{"formula": "B11 TiAu", "sg": "P4/nmm", "xc": "r²SCAN", "remark": "without LO-TO splitting", "highest phonon wavenumber at q = 0 (without LO–TO splitting) [cm-1]": 287}
{"formula": "Ag2 Ba2 Br2 Se1 Te1", "sg": "P4mm", "xc": "HSE", "remark": "without LO-TO splitting", "highest phonon wavenumber at q = 0 (without LO–TO splitting) [cm-1]": 150}
{"formula": "In2 N4 Sc1 Y1", "sg": "C2/m", "xc": "PET-OMat-S (machine-learned potential)", "remark": "without LO-TO splitting", "highest phonon wavenumber at q = 0 (without LO–TO splitting) [cm-1]": 554}
{"formula": "Co1 Ta1", "sg": "Pm-3m", "xc": "HSE", "remark": "not the ground state; without LO-TO splitting", "highest phonon wavenumber at q = 0 (without LO–TO splitting) [cm-1]": 210}
{"formula": "CaCrO4", "sg": "I41/amd", "xc": "GGA-PBEsol", "remark": "without LO-TO splitting", "highest phonon wavenumber at q = 0 (without LO–TO splitting) [cm-1]": 942}
{"formula": "Cl2 Hg1 Sb2 Se2", "sg": "C2/m", "case": "+0.8% isotropic strain within the (001) plane", "xc": "r²SCAN", "remark": "without LO-TO splitting", "highest phonon wavenumber at q = 0 (without LO–TO splitting) [cm-1]": 215}
{"formula": "cyclohexasulfur (sulfur)", "xc": "rVV10", "remark": "without LO-TO splitting", "highest phonon wavenumber at q = 0 (without LO–TO splitting) [cm-1]": 430, "observed": "highest zone-centre phonon 471 cm⁻¹ (183 K, Raman)"}
{"formula": "C2 Ga1 Ni1 W4", "sg": "P-6m2", "xc": "MACE-MPA-0 (machine-learned potential)", "remark": "without LO-TO splitting", "highest phonon wavenumber at q = 0 (without LO–TO splitting) [cm-1]": 433}
{"formula": "O (oxygen)", "sg": "Cmcm", "case": "under 3 GPa", "xc": "vdW-DF-cx", "remark": "without LO-TO splitting", "highest phonon wavenumber at q = 0 (without LO–TO splitting) [cm-1]": 1535}
{"formula": "Al1 As2 B3 P2", "sg": "P3m1", "case": "+2% (0001) biaxial strain, out-of-plane dimension fixed", "xc": "HSE", "remark": "without LO-TO splitting", "highest phonon wavenumber at q = 0 (without LO–TO splitting) [cm-1]": 761}
{"formula": "ordered FrK3Te1.5Se0.5", "sg": "Fmm2", "xc": "GGA-PBEsol", "remark": "without LO-TO splitting", "highest phonon wavenumber at q = 0 (without LO–TO splitting) [cm-1]": 127}
{"formula": "ZnO (zinc oxide)", "sg": "P3m1", "xc": "rigid-ion Morse (force field)", "remark": "without LO-TO splitting", "highest phonon wavenumber at q = 0 (without LO–TO splitting) [cm-1]": 672, "observed": "ZnO (P63mc): highest zone-centre phonon 551.7 cm⁻¹ (single crystal, 10 K, inelastic neutron scattering)"}
{"formula": "Au2 La1 Zn3", "sg": "P6/mmm", "xc": "SevenNet-l3i5 (machine-learned potential)", "remark": "without LO-TO splitting", "highest phonon wavenumber at q = 0 (without LO–TO splitting) [cm-1]": 168}
{"formula": "C3 Si3 Sn2", "sg": "Pm", "case": "+0.5% isotropic strain within the (100) plane", "xc": "r²SCAN", "remark": "without LO-TO splitting", "highest phonon wavenumber at q = 0 (without LO–TO splitting) [cm-1]": 994}
{"formula": "Cs2PbBr4", "sg": "C2/m", "case": "-2% biaxial strain in the (010) plane", "xc": "r²SCAN", "remark": "without LO-TO splitting", "highest phonon wavenumber at q = 0 (without LO–TO splitting) [cm-1]": 130}
{"formula": "YSc2AlN4", "sg": "R-3m", "case": "at 6 GPa", "xc": "HSE", "remark": "without LO-TO splitting", "highest phonon wavenumber at q = 0 (without LO–TO splitting) [cm-1]": 723}
{"formula": "K2 Se3 Sn1", "sg": "P-1", "case": "-0.5% isotropic strain within the (001) plane", "xc": "GGA-PBEsol", "remark": "without LO-TO splitting", "highest phonon wavenumber at q = 0 (without LO–TO splitting) [cm-1]": 261}
{"formula": "SrSc2O4", "sg": "Ama2", "xc": "GGA-PBEsol", "remark": "without LO-TO splitting", "highest phonon wavenumber at q = 0 (without LO–TO splitting) [cm-1]": 728}
{"formula": "Cs4Sn3PbSb4", "sg": "P3m1", "case": "-2.4% biaxial strain in the (10-10) plane, other dimensions held", "xc": "HSE", "remark": "without LO-TO splitting", "highest phonon wavenumber at q = 0 (without LO–TO splitting) [cm-1]": 171}
{"formula": "Ag1 Ni2 V1", "sg": "P4/mmm", "xc": "GGA-PBEsol", "remark": "without LO-TO splitting", "highest phonon wavenumber at q = 0 (without LO–TO splitting) [cm-1]": 291}
{"formula": "AlGa3N3As", "sg": "Cm", "xc": "SevenNet-0 (machine-learned potential)", "remark": "without LO-TO splitting", "highest phonon wavenumber at q = 0 (without LO–TO splitting) [cm-1]": 573}
{"formula": "TaAu", "sg": "P4/nmm", "xc": "HSE", "remark": "without LO-TO splitting", "highest phonon wavenumber at q = 0 (without LO–TO splitting) [cm-1]": 184}
{"formula": "Ge1 Ni1 O3", "sg": "R3c", "xc": "GGA-PBEsol", "remark": "not the ground state; without LO-TO splitting", "highest phonon wavenumber at q = 0 (without LO–TO splitting) [cm-1]": 682}
{"formula": "Cd3 Se2 Te1", "sg": "P3m1", "case": "+3% (0001) biaxial strain, out-of-plane dimension fixed", "xc": "bond-order (force field)", "remark": "without LO-TO splitting", "highest phonon wavenumber at q = 0 (without LO–TO splitting) [cm-1]": 203}
{"formula": "ordered Mg0.25Cd0.25Zn0.5Se", "sg": "R3m", "xc": "GGA-PBEsol", "remark": "without LO-TO splitting", "highest phonon wavenumber at q = 0 (without LO–TO splitting) [cm-1]": 305}
{"formula": "Co2 Ni2 Pt1", "sg": "C2/m", "xc": "r²SCAN", "remark": "without LO-TO splitting", "highest phonon wavenumber at q = 0 (without LO–TO splitting) [cm-1]": 249}
{"formula": "MgTe", "sg": "F-43m", "case": "-1% uniaxial strain along [001]", "xc": "GGA-PBEsol", "remark": "without LO-TO splitting", "highest phonon wavenumber at q = 0 (without LO–TO splitting) [cm-1]": 240, "observed": "unstrained MgTe (phase not stated): zone-centre TO phonon 235 cm⁻¹ (300 K, Raman spectroscopy)"}
{"formula": "ordered RhGa0.25Al0.75", "sg": "P4/mmm", "xc": "MACE-MPA-0 (machine-learned potential)", "remark": "without LO-TO splitting", "highest phonon wavenumber at q = 0 (without LO–TO splitting) [cm-1]": 345}
{"formula": "Ru1 Ti5", "sg": "Cmmm", "case": "+3% uniaxial deformation along [100]", "xc": "GGA-PBEsol", "remark": "without LO-TO splitting", "highest phonon wavenumber at q = 0 (without LO–TO splitting) [cm-1]": 250}
{"formula": "Au3BiTe4", "sg": "C2/m", "case": "on the lattice of Ag3BiTe4", "xc": "GGA-PBEsol", "remark": "without LO-TO splitting", "highest phonon wavenumber at q = 0 (without LO–TO splitting) [cm-1]": 162}
{"formula": "C1 Mg2 Pt6", "sg": "Fm-3m", "xc": "PET-MAD-S 1.6 (machine-learned potential)", "remark": "without LO-TO splitting", "highest phonon wavenumber at q = 0 (without LO–TO splitting) [cm-1]": 542}
{"formula": "Hf3TiIr4", "sg": "Imm2", "case": "-0.5% biaxial strain in the (100) plane", "xc": "MACE-MPA-0 (machine-learned potential)", "remark": "without LO-TO splitting", "highest phonon wavenumber at q = 0 (without LO–TO splitting) [cm-1]": 224}